PtPd3Ge4 [Pm], -3% biaxial strain in the (001) plane; GGA-PBE; V/N 16.5 A^3/atom
GeSSe, sheet, +1.5% biaxial strain in its plane; LDA; E_strained − E_unstrained 5.536 meV per atom; average in-plane stress (tensile positive) 1.658 N/m
SrAl2ZrO6 [P4/mmm]; GGA-PBEsol; a 3.685 Å; lattice parameter c 7.396 Å; density 5.437 g/cm^3; mean distance to the closest neighbouring atom 1.982 Å
FeMoAs2 [Pmn2_1], -3% biaxial strain in the (100) plane; GGA-PBE; a 3.460 Å; cell parameter along the b axis 5.635 Å; lattice parameter c 6.153 Å; density 8.351 g/cm^3; mean distance to the closest neighbouring atom 2.446 Å; distance from molybdenum to the closest atom in its first coordination shell 2.425 Å
cubic potassium bismuthide [Fm-3m]; GGA-PBEsol; V/N 38.5 A^3/atom [experiment: K3Bi (P63/mmc): volume 45.17 Å³/atom (diffraction)]
Mn3FeSi4 [R3]; GGA-PBE; total magnetic moment per atom 0.38 Bohr magnetons per atom
HfZrNb3CN4 [Imm2], -2% biaxial strain in the (001) plane; GGA-PBE; longest center-to-vertex distance in the C coordination polyhedron 2.265 Å; strain along the (001) plane normal 2.213 %
Sn2Hg3Se4Te [I4mm]; LDA; V/N 24.5 A^3/atom
HfV2O7 [Pa-3], +2.4% biaxial strain in the (111) plane; PET-OMat-S (machine-learned potential); E_strained − E_unstrained 7.802 meV per atom; average in-plane normal stress (+ tensile, − compressive) 3.001 GPa
GeSi3O8 [C2], -2.25% biaxial strain in the (001) plane; GGA-PBE; V/N 14.7 A^3/atom
Fe4Hf4Ge7 [I4/mmm]; GGA-PBE; formation enthalpy -0.49 eV per atom
Sr2BN2Cl [R-3m]; GGA-PBE (remark: doubtful); directional harmonic mean hole mass ⟨1/m_h*⟩⁻¹ 3.663 mₑ
LiFeO2 [P63mc], +1.5% biaxial strain in the (0001) plane; rigid-ion Morse (force field) (remark: not the ground state); E_strained − E_unstrained 5.114 meV per atom; average in-plane normal stress (+ tensile, − compressive) 6.196 GPa
BaAlSi [P-6m2], -1.5% biaxial strain in the (0001) plane; r²SCAN; electronic DOS in a window of about ±0.2 eV centered on the Fermi energy 0.464 states/eV per atom; mean Fermi velocity ⟨v_F⟩ 4.908 10⁵ m/s; E_strained − E_unstrained 5.997 meV per atom; average in-plane normal stress (+ tensile, − compressive) -2.315 GPa
LaScNb2O8 [C2]; LDA; density 5.820 g/cm^3; mean distance to the closest neighbouring atom 1.947 Å; a 6.909 Å; cell parameter along the b axis 10.79 Å; lattice parameter c 5.009 Å; conventional unit cell angle β 130.5 deg
ZrTiNb2N4 [R3m]; GGA-PBEsol; formation enthalpy -1.57 eV per atom
pyrite-type CdSe2 [Pa-3], +2% biaxial strain in the (001) plane; GGA-PBEsol; electron effective mass m* 0.39 mₑ
Cu3Ag3Sn2 [P4mm], at 10 GPa; GGA-PBE; dilatation ΔV/V -8.795 %
Rb2ScAgBr6 [P4/mmm], P4/mmm order with 33% unlike pairs; GGA-PBE; density 3.843 g/cm^3; mean distance to the closest neighbouring atom 2.863 Å
Nb [Fm-3m]; LDA; V/N 17.6 A^3/atom [experiment: Nb (Im-3m): volume 18.07 Å³/atom (diffraction)]
PbCdS2 [P3m1]; WC; V/N 29.1 A^3/atom
La2YAl3O9 [P-3m1]; SevenNet-l3i5 (machine-learned potential) (remark: without LO-TO splitting); ω_max(Γ) 762 1/cm
La2BiAl3O9 [P-3m1]; MACE-MPA-0 (machine-learned potential); V/N 11.1 A^3/atom
Co2Ni2CuPd [P3m1], +1% uniaxial strain along [0001]; EAM (force field); V/N 12.0 A^3/atom
PtCoSi [P3m1]; vdW-DF2 (remark: doubtful: it includes the strain energy of another functional's geometry); formation enthalpy -0.15 eV per atom
Al4P2AsSb [Cm]; GGA-PBE; directional harmonic mean hole mass ⟨1/m_h*⟩⁻¹ 0.255 mₑ
SnSiO4 [F-43m]; GW (G0W0@PBE); calculated band gap 5.83 eV
WGeO4 [Pnna], +0.5% biaxial strain in the (010) plane; r²SCAN; calculated minimum direct energy gap 1.515 eV
Heusler TiCo2Sn [Fm-3m], at 3 GPa; GGA-PBE; a 6.052 Å; density 8.523 g/cm^3; mean distance to the closest neighbouring atom 2.621 Å; distance from titanium to the closest atom in its first coordination shell 2.621 Å; longest center-to-vertex distance in the Ti coordination polyhedron 2.621 Å; dilatation ΔV/V -1.730 % [experiment: TiCo2Sn (AlCu2Mn type, Fm-3m) at ambient pressure: density 8.49 g/cm³ (X-ray density); TiCo2Sn (Fm-3m) at ambient pressure: a = 6.073 Å (298 K)]
Mg2ScNbO6 [P4/mmm]; GGA-PBE; electron effective mass m* 0.30 mₑ
CePd2Si2 [I4/mmm], -0.8% biaxial strain in the (001) plane; GGA-PBEsol; total DOS at the Fermi energy 1.067 states/eV per atom; spin polarization P close to the Fermi level 8.76 %; largest atomic spin magnetic moment 0.172 μ_B; E_strained − E_unstrained 1.178 meV per atom; average in-plane normal stress (+ tensile, − compressive) -1.279 GPa [experiment: unstrained CePd2Si2 (tetragonal ThCr2Si2 type, I4/mmm): ordered moment 0.7 μB (for Ce, neutron scattering)]
GeSb2S4 [R3m]; rev-vdW-DF2; formation enthalpy -0.33 eV per atom